First-principles data

Within hybrid DFT (HSE06), cobalt monoboride in Pnma (+3% [001]/[010] shear strain) (remark: without LO-TO splitting) is found to have a top optical phonon of 737 cm-1.

Within DFT (r2SCAN), 27R-SiC in R3m (+3% uniaxial strain along [1-100], other dimensions held) (remark: without LO-TO splitting) is found to have a top optical phonon of 945 cm-1. As measured, unstrained SiC (3-layer polytype, F-43m) has a highest zone-centre phonon of 795 cm⁻¹ (Raman).

KNa₂Au₃P₂ in R3̄m (+1.5% [11̄00]/[0001] shear strain) was studied in DFT (r2SCAN) (remark: without LO-TO splitting), where its top optical phonon equals 358 cm-1.

SrCuH₄ in I4/mcm was studied in SevenNet-l3i5 (machine-learned potential) (remark: without LO-TO splitting), where its top optical phonon equals 1734 cm-1.

CsLiSnBr₄Cl₂ in C2 (-2% (001) biaxial strain) was studied in hybrid DFT (HSE06) (remark: without LO-TO splitting), where its top optical phonon equals 298 cm-1.

Within DFT-PBEsol, AlPd2Ga in Cmcm (remark: without LO-TO splitting) is found to have a top optical phonon of 270 cm-1.

LiCa₂AgBr₆ in R3 was studied in hybrid DFT (HSE06) (remark: without LO-TO splitting), where its top optical phonon equals 220 cm-1.

orthorhombic tungsten diphosphide was studied in PET-OMAD-S (machine-learned potential) (remark: without LO-TO splitting), where its top optical phonon equals 520 cm-1. Experiment gives it a highest zone-centre phonon of 550 cm⁻¹ (single crystal, Raman scattering).

SrZn₂GaGe in Imm2 was studied in PET-MAD-S 1.6 (machine-learned potential) (remark: without LO-TO splitting), where its top optical phonon equals 212 cm-1.

K2Li2HfSe4 in C2/m was studied in SOGGA (remark: without LO-TO splitting), where its top optical phonon equals 435 cm-1.

Within DFT (r2SCAN), CaCdSn₃O₈ in Cm (constrained to the SrCaSn₃O₈ lattice) (remark: without LO-TO splitting) is found to have a top optical phonon of 602 cm-1.

CaScCu₂Pb₂ in P3̄m1 was studied in DFT-PBEsol (remark: without LO-TO splitting), where its top optical phonon equals 215 cm-1.

Sr₂LuPO₆ in Fm3̄m was studied in DFT-PBEsol (remark: without LO-TO splitting), where its top optical phonon equals 834 cm-1.

TaN₂F₄ in P1̄ (+3% [001] uniaxial strain, lateral dimensions fixed) was studied in rVV10 (remark: without LO-TO splitting), where its top optical phonon equals 2316 cm-1.

VIrNi in P6₃/mmc was studied in DFT (r2SCAN) (remark: without LO-TO splitting), where its top optical phonon equals 283 cm-1.

Within hybrid DFT (HSE06), YInSTe in R3m (remark: without LO-TO splitting) is found to have a top optical phonon of 226 cm-1.

Cr₄Ru in I4/m (+2% (001) biaxial strain) was studied in DFT (r2SCAN) (remark: without LO-TO splitting), where its top optical phonon equals 292 cm-1.

WCo in Pmma (under biaxial strain of +1.5% in the (001) plane, other dimensions fixed) was studied in DFT (r2SCAN) (remark: without LO-TO splitting), where its top optical phonon equals 256 cm-1.

Within PET-OMat-S (machine-learned potential), In₂Ga₅P₃Sb₄ in R3m (remark: without LO-TO splitting) is found to have a top optical phonon of 336 cm-1.

Within DFT (r2SCAN), Na₂CuAs in Cmcm (+1% strain applied along the [001] axis) (remark: without LO-TO splitting) is found to have a top optical phonon of 295 cm-1.

Within PET-OMAD-S (machine-learned potential), TiTaMoRh in F4̄3m (remark: without LO-TO splitting) is found to have a top optical phonon of 236 cm-1.

Within PET-OMat-S (machine-learned potential), CsYSe₂ in R3m (remark: without LO-TO splitting) is found to have a top optical phonon of 196 cm-1.

Within DFT-PBEsol, Sr₂Au₃Pb in R3̄m (constrained to the Sr₂Au₃Ge lattice) (remark: without LO-TO splitting) is found to have a top optical phonon of 189 cm-1.

B₃Al₂As₄Sb in R3m was studied in DFT (r2SCAN) (remark: without LO-TO splitting), where its top optical phonon equals 664 cm-1.

Within PET-MAD-S 1.6 (machine-learned potential), SrCuIn₂Ge in I4mm (remark: without LO-TO splitting) is found to have a top optical phonon of 221 cm-1.

Within DFT (LDA), YAlI₄ in C2/m (constrained to the YGaI₄ lattice) (remark: without LO-TO splitting) is found to have a top optical phonon of 211 cm-1.

LiNbO3-type zinc metastannate (+4.5% [11̄00] uniaxial strain, lateral dimensions fixed) was studied in DFT (r2SCAN) (remark: without LO-TO splitting), where its top optical phonon equals 657 cm-1.

In₂Al₂N₃P in Cm (+1.5% [001] uniaxial strain, lateral dimensions fixed) was studied in DFT-PBEsol (remark: without LO-TO splitting), where its top optical phonon equals 661 cm-1.

Within DFT (r2SCAN), Ga3AlN3Sb in Cm (remark: without LO-TO splitting) is found to have a top optical phonon of 604 cm-1.

NbTaV in Imma (+4.5% [100]/[001] shear strain) was studied in SevenNet-l3i5 (machine-learned potential) (remark: without LO-TO splitting), where its top optical phonon equals 288 cm-1.

aluminum phosphate in P2₁ (+1.2% (001) biaxial strain) was studied in DFT-PBEsol (remark: without LO-TO splitting), where its top optical phonon equals 1243 cm-1.

Within DFT-PBEsol, Ti₃VC₂Sb₂ in P3m1 (remark: without LO-TO splitting) is found to have a top optical phonon of 640 cm-1.